First-principles data

When Mn4Ni3Pd5 [Pmmm] is calculated with PBE, the maximum magnetic moment on an individual atom is 3.71 Bohr magnetons, the magnetization is 0.68 T, the magnitude of the spin polarisation P at the Fermi energy is 39 % and the lowest energy among non-FM spin configurations, referenced to FM is -112 meV per magnetic atom.
We ran r2SCAN on UNiSi [Pnma] and found that its V/N is 16.9 Å^3/atom.
When Fe3O4 [Imma] is calculated with r²SCANh, the maximum magnetic moment on an individual atom is 3.77 Bohr magnetons, the magnetization is 0.08 T and the lowest energy among non-FM spin configurations, referenced to FM is -153 meV per magnetic atom. In the lab, Fe3O4 (Fd-3m) shows an ordered moment of 4 μB (powder, for Fe, 298 K, A (tetrahedral) site, room temperature uncertain) and a saturation magnetisation of 0.603 T (bulk value).
We ran r2SCAN on BeSiN2 (beryllium silicon nitride) [Cm] and found that its V/N is 8.4 Å^3/atom. In experiments on BeSiN2 (Pna21), the volume is 8.36 Å³/atom (diffraction).
When NpRh2Si2 [Fmmm] is calculated with PBE, the E_form is -0.62 eV per atom.
We ran r2SCAN on Gd3Ir7B2 [R-3m] and found that its E_form is -0.77 eV per atom.
When TcP3 [P2_1/m] is calculated with HSE06, the theoretical bandgap is 0.00 eV.
When Gd4BiO4Br [Pmmn] is calculated with r²SCAN+rVV10, the maximum magnetic moment on an individual atom is 6.84 Bohr magnetons, the magnetization is 0.00 T, the magnitude of the spin polarisation P at the Fermi energy is 0.0 % and the lowest energy among non-FM spin configurations, referenced to FM is -6 meV per magnetic atom.
When LiLaSnP2 [I-4m2] is calculated with r2SCAN, the mass density is 5.02 g/cm³, the decomposition energy (negative if stable) is 212 meV per atom, the cohesive energy is 3.87 eV per atom and the DOS at the Fermi level is 0.43 per eV per atom.
We ran r²SCANh on Fr2SiS3 [C2/m] and found that its V/N is 36.4 Å^3/atom.
When Fe3Cr4Nb3O20 [Cmmm] is calculated with r²SCAN+U, the theoretical bandgap is 0.00 eV.
When NaLiCoS2 [P3m1] is calculated with r²SCAN+rVV10, the mass density is 2.93 g/cm³, the decomposition energy (negative if stable) is 3 meV per atom and the cohesive energy is 3.82 eV per atom.
When K2MnPdCl6 [P2_1/c] (element: Pd) is calculated with PBEsol+U+V (U and V by linear response), the fundamental gap from Hubbard-corrected PBEsol (PBEsol+U+V) is 1.95 eV.
We ran HSE06 on Tl2Cu2HfTe4 [C222] and found that its theoretical bandgap is 1.21 eV.
We ran linear response in PBEsol on LaRh3B2 [P6/mmm] and found that its λ_e-ph is 0.74. Experimentally, it has an electron–phonon coupling constant of 0.43 (hexagonal kagome-layered structure, by McMillan's formula, heat capacity with McMillan formula).
When Na2Mn3Cl8 [R-3m] is calculated with r²SCAN+U+rVV10, the V/N is 23.6 Å^3/atom. Experimentally, it has a volume of 24.19 Å³/atom (diffraction).